DFT results

CuPt-ordered Ga2PAs in R3m, rhombohedral, at the lattice parameters of Al2PAs | GFN1-xTB (tight binding) | elastic stiffness coefficient c44 33.57 GPa | Poisson's ratio (Voigt–Reuss–Hill average) 0.319 | aggregate compressional wave velocity VP 5.481 km s⁻¹ | S-wave velocity of the polycrystalline material 2.826 km s⁻¹ | θD from elastic constants 339.0 K
Ge3Ga2Te6 in R3m | rev-vdW-DF2 | formation energy per atom -0.15 eV/atom
InSb3S6, sheet | PBEsol | avg. NN distance rNN 2.621 Å | height difference Δz between the highest and lowest atoms 6.356 Å | cell parameter a 3.837 Å | cell parameter along the b axis 6.709 Å | average distance from the S site to its first coordination shell 2.735 Å
Sn2CSi in P-4m2 | PBE (remark: doubtful) | electronic DOS in a window of about ±0.2 eV centered on the Fermi energy 0.098 states/eV per atom
zinc tin nitride in R-3m, rhombohedral | HSE06@PBE | theoretical direct gap Eg,dir 1.944 eV
AlVC2 in P3m1, trigonal, -1% (0001) biaxial strain | PBE | cell parameter a 3.345 Å | lattice parameter c 9.309 Å | crystallographic density Dx 3.752 g/cm^3 | avg. NN distance rNN 1.926 Å | minimum distance from Al to its nearest neighbors 1.941 Å | longest Al–neighbour distance in the first coordination sphere 2.140 Å
Si2GeSn in P-4m2, tetragonal, -0.75% (001) biaxial strain | HSE06 | theoretical direct gap Eg,dir 0.847 eV
zinc-blende GeC in F-43m | SCAN | V/N 12.0 A^3/atom
Ga2Al2GeO8 in C2/m, monoclinic, 3 GPa | PBEsol | theoretical energy band gap 3.12 eV
YBiV2O8 in I-4m2, tetragonal, -1.5% (110) biaxial strain | PBEsol | V/N 13.6 A^3/atom
Nb4AsP3 in C2, monoclinic, +0.75% (010) biaxial strain | PBEsol | cell parameter a 4.773 Å | cell parameter along the b axis 11.28 Å | lattice parameter c 4.773 Å | crystallographic density Dx 6.972 g/cm^3 | avg. NN distance rNN 2.531 Å | minimum distance from P to its nearest neighbors 2.513 Å
YLu2F9 in P-3m1, trigonal | SevenNet-l3i5 (machine-learned potential) | B0 92 GPa
lutetium monosulfide in F-43m, cubic | r²SCAN | V/N 26.0 A^3/atom [measured: LuS (Fm-3m): volume = 18.82 Å³/atom (diffraction)]
ScInAl2N4 in P-42m, tetragonal | PBE | V/N 12.8 A^3/atom
InGaP2 in P-4m2, tetragonal, at the lattice parameters of InGaAs2 | PBE | B0 31 GPa
Cs2Mn3SiF12 in R-3m, rhombohedral | r²SCAN | highest spin moment of any atom 4.620 μ_B
VNbN2 in P-6m2, hexagonal, +3% (11-20) biaxial strain | PBEsol | theoretical energy band gap 0.00 eV
Lu2TaNbO8 in P2, monoclinic | PBEsol | harmonic mean of the directional hole effective masses 1.724 m_e
Ag3In in P-3m1, -2.4% biaxial strain in the (0001) plane | LAK | E_strained − E_unstrained 7.644 meV atom⁻¹ | mean biaxial stress (tension positive) -2.700 GPa
MgZn6O7 in Imm2, orthorhombic | LDA | average electron effective mass 0.19 m_e
Mo2SeTe3, sheet | r²SCAN (remark: doubtful) | ionization potential (IP) 4.92 eV
rock salt titanium mononitride in Fm-3m, cubic, +0.5% axial strain in the [111] direction | PBEsol | electronic DOS in a window of about ±0.2 eV centered on the Fermi energy 0.402 states/eV per atom | mean Fermi speed 7.354 10⁵ m/s | E_strained − E_unstrained 0.313 meV atom⁻¹ | tension-positive uniaxial stress 2.083 GPa
ZrSSe, sheet, at the lattice parameters of MoSSe | HSEsol (remark: doubtful: this k-mesh is coarse for a metal) | E_vac − EF 5.63 eV
LaNiSi in I41md, tetragonal, -1.5% (001) biaxial strain | r²SCAN | V/N 20.1 A^3/atom
PbSnCdTe3 in I4mm, tetragonal | PBE | theoretical energy band gap 0.00 eV
HfTa2Nb3C6 in Cm, monoclinic, +3% (100) biaxial strain | PBEsol | V/N 11.6 A^3/atom
PtNi3Sn4 in R3m, rhombohedral | PET-OMat-S (machine-learned potential) | formation energy per atom -0.16 eV/atom
SnGeSi6 in P-42m, tetragonal, 1 GPa | GW (G₀W₀@PBE) | theoretical direct gap Eg,dir 0.534 eV
La5Pb3Br in P63/mcm, hexagonal | PBEsol | V/N 31.0 A^3/atom
Cd4SeTe3 in Cm, +2.4% biaxial strain in the (100) plane | Stillinger-Weber (force field) | E_strained − E_unstrained 9.832 meV atom⁻¹ | mean biaxial stress (tension positive) 1.984 GPa
Ba3Sn2Te7 in I4/mmm, at 0.5 GPa | PBEsol | V/N 35.7 A^3/atom
Sn4SSe2Te in Pmm2, -1% biaxial strain in the (001) plane | optB88-vdW | theoretical energy band gap 0.00 eV